First-principles data

Fe2Co3Ge in P-3m1, -3% uniaxial strain along [0001]; PBEsol; computed band gap 0.0 eV
Au2Cu2Sn in I4mm; LDA; computed band gap 0.0 eV
ZnTeO4 in P2/c, at 8 GPa; RS-DDH; computed band gap 3.6 eV
LaCu2Hg2 in Fmmm; optB88-vdW; computed band gap 0.0 eV
Ag2S in Cmcm; HSE06 (remark: doubtful: it relaxed to a cell whose proportions differ from the given one's by over 8%); computed band gap 1.9 eV; vs observed: Ag2S (P21/c): band gap 1.0 eV (300 K)
FrCs3Br4 in Cmmm; r2SCAN+D3(BJ)-ATM; computed band gap 4.8 eV
Li2PbGeS4 in I-42m, [001] axis strained uniaxially by -1.2%; LDA; computed band gap 2.0 eV; vs observed: unstrained Li2PbGeS4 (I-42m): band gap 2.41 eV
Ca4Al3CoO10 in C2; HSEsol; computed band gap 2.5 eV
Zr4CN in Cmmm, +2% biaxial strain parallel to (010); TPSS; computed band gap 0.0 eV
Cs3K2AuSb2 in R-3m, -1.2% biaxial strain parallel to (0001); HSE06; computed band gap 1.7 eV
ZrSi2 in Cmcm, at 3 GPa; MS-PBEl; computed band gap 0.0 eV; vs observed: ZrSi2 (Cmcm) at ambient pressure: band gap 0 eV (metallic, no gap)
YScC in P2/m, [010] axis strained uniaxially by +2.4%; HSE06; computed band gap 0.0 eV
Ba2Pt2SnSbGe4 in Amm2; optB86b-vdW; computed band gap 0.0 eV
Ga5Sb3Te3 in Pmm2; sX-LDA; computed band gap 0.4 eV
Sr3Al2O6 in I4/mmm, biaxially strained by +1.6% in the (001) plane, cell otherwise fixed; B3PW91; computed band gap 3.9 eV; vs observed: unstrained Sr3Al2O6 (Pa-3): band gap 6.3 eV
MgZnAl in Imma; r2SCAN; computed band gap 0.0 eV